Calculated properties

compound, symmetry, case, lab value, method, remark, result
cubic Mg1 O6 Pb2 Te1, Fm3̄m, -, "highest zone-centre phonon 761 cm⁻¹ (powder, Raman)", DFT-r2SCAN, without LO-TO splitting, highest-frequency Γ mode without LO–TO splitting 770 cm-1
tetragonal Co1 Ge1 Ni1 Si1, P4mm, -1.5% biaxial strain in the (100) plane, -, DFT-PBEsol, -, theoretical bandgap energy 0.00 eV
monoclinic InGaAlN₃ (indium gallium aluminum nitride), Cc, +1.6% uniaxial strain along [010], -, PBE0, -, theoretical bandgap energy 3.34 eV
ferroelectric lithium niobate, -, -2% uniaxial strain along [1-100], "unstrained LiNbO3 (R-3): highest zone-centre phonon 738 cm⁻¹ (powder, Raman scattering)", DFT-r2SCAN, without LO-TO splitting, highest-frequency Γ mode without LO–TO splitting 892 cm-1
trigonal ordered Mg₀.₅Zn₀.₅O, P3m1, -2% biaxial strain in the (10-10) plane, -, DFT-r2SCAN, without LO-TO splitting, highest-frequency Γ mode without LO–TO splitting 688 cm-1
ZrMoCo6, Pmm2, -, -, LAK, -, net magnetic moment μ 0.95 Bohr magnetons per atom
cinnabar mercury telluride, -, +1% biaxial strain in the (0001) plane, -, DFT (LDA), doubtful: it relaxed to a cell whose proportions differ from the given one's by over 8%, strain energy 1.166 meV/atom; mean in-plane stress σ_∥ (positive = tensile) 0.677 GPa
Zn2Sc3AlO8, R-3m, +2% biaxial strain in the (0001) plane, -, rigid-ion Morse (force field), -, strain energy 8.836 meV/atom; mean in-plane stress σ_∥ (positive = tensile) 6.081 GPa
trigonal S1 Se1 V1, P3m1, -, -, PBE+D3(BJ), -, atomic volume 17.4 Å3/atom
orthorhombic Hf1 O8 Si2 W1, Imm2, +2% biaxial strain in the (001) plane, -, DFT-r2SCAN, -, distance from hafnium to the furthest atom in its first coordination sphere 2.176 angstrom; ε_zz (z normal to the (001) plane) -1.024 %
cubic MgNiFe₄O₈ (magnesium nickel iron oxide), F4̄3m, -, -, PET-OMat-S (machine-learned potential), -, polycrystalline longitudinal elastic wave velocity v_l 5.323 km s⁻¹; polycrystalline transverse sound velocity 3.788 km s⁻¹; θ_D^el 562.8 K
trigonal In₂GaN₃ (indium gallium nitride), P3m1, -, -, DFT-PBEsol, -, atomic volume 14.1 Å3/atom
trigonal Pt1 S1 Se3 Ti1, P3m1, -, -, rev-vdW-DF2, -, DOS near E_F (about ±0.2 eV) 0.266 states/eV per atom
trigonal ordered CuIn₀.₅Al₀.₅O₂, P3̄m1, -, -, DFT-PBEsol, doubtful, average high-frequency dielectric constant 5.554
orthorhombic CoGe₂ (cobalt digermanide), Cmce, +0.5% biaxial strain in the (001) plane, -, DFT-PBE, -, DOS near E_F (about ±0.4 eV) 0.410 states/eV per atom
ScPb2TaO6, C2/m, -, -, DFT-PBEsol, -, formation energy per atom -2.46 eV/atom
monoclinic BaGa₂As₂ (barium gallium arsenide), P2₁/c, +2.4% biaxial strain in the (001) plane, -, PET-OMat-S (machine-learned potential), -, strain energy 5.013 meV/atom; mean in-plane stress σ_∥ (positive = tensile) 1.165 GPa
monoclinic MgZn₂O₃ (magnesium zinc oxide), Cm, -2% biaxial strain in the (001) plane, -, DFT-PBE, -, cell parameter a 16.74 angstrom; lattice constant b 3.232 angstrom; c lattice constant 5.348 angstrom; calculated density 4.661 g/cm^3; mean NN distance 1.979 angstrom; minimum first-shell distance around Mg 1.961 angstrom
rhombohedral I1 In2 P1, R3m, at 2 GPa, -, PBE+D3, -, hole effective mass (harmonic mean over directions) 0.383 m_e
orthorhombic Sr₂SnS₄ (strontium tin sulfide), Ama2, +1% uniaxial strain along [100], -, DFT-PBEsol, -, hole effective mass (harmonic mean over directions) 1.312 m_e; strain energy 0.287 meV/atom; applied uniaxial stress (σ > 0 for tension) 0.380 GPa
tetragonal Cd1 F1 Sb1 Sr1, P4/nmm, -, -, DFT (LDA), -, atomic volume 21.6 Å3/atom
rhombohedral Co-Cu-Al compound CoCuAl₂, R3m, +3% biaxial strain in the (10-10) plane, -, DFT-PBE, -, DOS near E_F (about ±0.2 eV) 0.765 states/eV per atom; ⟨v_F⟩ 3.123 10⁵ m/s; DOS spin polarization near E_F -46.52 %; highest spin magnetic moment among all atomic sites 1.148 μB; strain energy 11.31 meV/atom; mean in-plane stress σ_∥ (positive = tensile) 4.380 GPa
tetragonal TiTaC₂ (titanium tantalum carbide), P4/mmm, -, -, DFT-PBE, -, calculated density 9.768 g/cm^3; mean NN distance 2.201 angstrom; cell parameter a 3.125 angstrom; c lattice constant 4.402 angstrom; mean bond length between the Ta site and its 6 nearest neighbours 2.207 angstrom
wurtzite aluminum antimonide, P6₃mc, +1% biaxial strain in the (11-20) plane, unstrained AlSb (F-43m): volume 28.86 Å³/atom (diffraction), DFT-PBEsol, -, atomic volume 29.7 Å3/atom